First-principles data

HSE06+D3 predicts that cubic BaSnO₃ (Pm-3m) has a mean atomic volume of 13.7 A^3/atom. Measurements on it find a volume of 13.87 Å³/atom (diffraction).
RPBE gives C49 ZrSi₂ a mean atomic volume of 17.1 A^3/atom. Experimentally, it has a volume of 16.79 Å³/atom (diffraction).
revPBE+D3 gives SnP₂S₆ (R3) a mean atomic volume of 21.0 A^3/atom.
RPBE predicts that NdTe2 (P4/nmm) has a mean atomic volume of 32.1 A^3/atom. Measurements on NdTe2 (P4/nmm) find a volume of 29.30 Å³/atom (diffraction).
PBE+U gives wolframite-type MgMoO4 (P2/c) a mean atomic volume of 11.2 A^3/atom. Experiment gives MgMoO4 (C2/m) a volume of 13.23 Å³/atom (293 K, diffraction).
MACE-MPA-0 (a learned potential that was trained on PBE), at its own relaxed structure and not DFT's gives Heusler Cu₂MnIn a mean atomic volume of 15.1 A^3/atom. Experimentally, Cu2MnIn (Fm-3m) has a volume of 15.02 Å³/atom (diffraction).
PBE0 gives wolframite InTaO₄ a mean atomic volume of 12.1 A^3/atom. In experiments on it, the volume is 11.98 Å³/atom (diffraction).
B3LYP gives B1 LiH a mean atomic volume of 8.0 A^3/atom. In experiments on LiH (Fm-3m), the volume is 8.45 Å³/atom (diffraction).